Crystal & Space group & Case & Theory & Remark & Volume [Å³/atom] & expt. \\
\hline
InAl3N4 & Pm & +4.5% biaxial strain in the (001) plane & PET-OMat-S (machine-learned potential) & - & 12.6 & - \\
Cd2SSe & P-4m2 & -2.4% biaxial strain in the (001) plane & DFT (PBE) & - & 27.2 & - \\
trigonal Cu$_{6}$In$_{3}$Al$_{2}$GaO$_{12}$ & P$\bar{3}$1m, #162 & (0001)-plane biaxial strain: +1% & DFT (PBE) & - & 12.5 & - \\
Sr2FeOsO6 & Fm-3m & +3% biaxial strain in the (111) plane & PET-OMat-S (machine-learned potential) & - & 13.0 & - \\
rhombohedral yttrium lutetium oxide (YLuO$_{3}$) & R3c, #161 & +1.5% axial strain in the [11$\bar{2}$0] direction & PET-MAD-S 1.6+D3(BJ) (machine-learned potential) & - & 14.0 & - \\
monoclinic tantalum niobium nitride (Ta$_{2}$NbN$_{3}$) & Cm, #8 & (001)-plane biaxial strain: +2% & DFT (PBE) & - & 11.3 & - \\
SnSiC2 & P63mc & - & DFT (PBE) & - & 13.3 & - \\
Ga2B3N4As & Imm2 & - & MACE-MPA-0 (machine-learned potential) & doubtful: it relaxed to a cell whose proportions differ from the given one's by over 8% & 9.5 & - \\
L12 Ni$_{3}$Au & - & - & revPBE & - & 12.9 & - \\
trigonal GaBNP & P3m1, #156 & - & r2SCAN+rVV10 & - & 13.2 & - \\
monoclinic ordered Mg$_{0.875}$Zn$_{0.125}$O & P2/m, #10 & - & MACE-MPA-0+D3(BJ) (machine-learned potential) & - & 9.4 & - \\
cubic MnCo intermetallic & Pm$\bar{3}$m, #221 & (111)-plane biaxial strain: -3% & DFT (PBEsol) & - & 10.7 & - \\
hexagonal La$_{2}$Si$_{3}$O$_{9}$ & P6$_{3}$/m, #176 & - & DFT (LDA) & - & 13.8 & - \\
rhombohedral ordered RbBa$_{1.5}$Sr$_{1.5}$ & R3m, #160 & - & DFT (PBE) & - & 65.1 & - \\
cubic Li$_{2}$AuSn intermetallic & F$\bar{4}$3m, #216 & (111)-plane biaxial strain: +1.2% & DFT (PBEsol) & - & 17.0 & unstrained Li2AuSn (F-43m): volume = 16.68 Å³/atom (diffraction) \\
rhombohedral cobalt nickel silicide (Co$_{3}$NiSi$_{4}$) & R3, #146 & +2.4% axial strain in the [0001] direction & DFT (LDA) & - & 10.6 & - \\